Compound & Space group & Case & Functional & Result & experiment \\
\hline
cubic perovskite SrTiO3 & - & uniaxial strain ε = -1% along [001] & DFT (LDA) & lowest optical phonon at the zone centre (negative if imaginary) -59.62 cm⁻¹; mean electronic relative permittivity 6.313 & unstrained SrTiO3 (cubic perovskite, Pm-3m): electronic permittivity = 5.1 (single crystal, ellipsometry) \\
LaSO & #64 & uniaxial strain ε = +0.75% along [100] & MACE-MPA-0 (machine-learned potential) & lowest optical phonon at the zone centre (negative if imaginary) 104.5 cm⁻¹ & - \\
Al2SeS & #160 & - & DFT (LDA) & lowest optical phonon at the zone centre (negative if imaginary) 73.48 cm⁻¹ & - \\
zinc-blende BP & F-43m & -1.5% uniaxial strain along [111], other dimensions held & DFT-PBEsol & lowest optical phonon at the zone centre (negative if imaginary) 818.5 cm⁻¹; mean electronic relative permittivity 9.307 & unstrained BP (zincblende, F-43m): electronic permittivity = 8.6 \\
As & - & sheet & PET-OMat-S (machine-learned potential) & lowest optical phonon at the zone centre (negative if imaginary) 236.0 cm⁻¹ & - \\
4H-SiC & - & biaxially strained by -1% in the (11-20) plane & DFT-PBEsol & lowest optical phonon at the zone centre (negative if imaginary) 187.2 cm⁻¹; mean electronic relative permittivity 7.169; long-wavelength refractive index (mean over directions) 2.678 & unstrained SiC (4H, P63mc): electronic permittivity = 6.56 (in the basal plane), refractive index = 2.64 (at 600 nm) \\
WO3 & Pm-3m & +0.75% biaxial strain in the (001) plane & PET-OMat-S (machine-learned potential) & lowest optical phonon at the zone centre (negative if imaginary) -72.11 cm⁻¹ & - \\
GaB3N2Sb2 & #25 & - & rVV10 & lowest optical phonon at the zone centre (negative if imaginary) -531.0 cm⁻¹ & - \\
4H-Ge & P63/mmc & +2.25% biaxial strain in the (0001) plane, other dimensions held & Tersoff (force field) & lowest optical phonon at the zone centre (negative if imaginary) 72.62 cm⁻¹ & - \\
RhO2 & - & sheet, -2% in-plane biaxial strain & PET-OMat-S (machine-learned potential) & lowest optical phonon at the zone centre (negative if imaginary) 476.3 cm⁻¹ & - \\
HfGe2SiO8 & #12 & - & SevenNet-0+D3(BJ) (machine-learned potential) & lowest optical phonon at the zone centre (negative if imaginary) 96.64 cm⁻¹ & - \\
GaSe & #12 & - & PET-MAD-S 1.6+D3(BJ) (machine-learned potential) & lowest optical phonon at the zone centre (negative if imaginary) 100.5 cm⁻¹ & - \\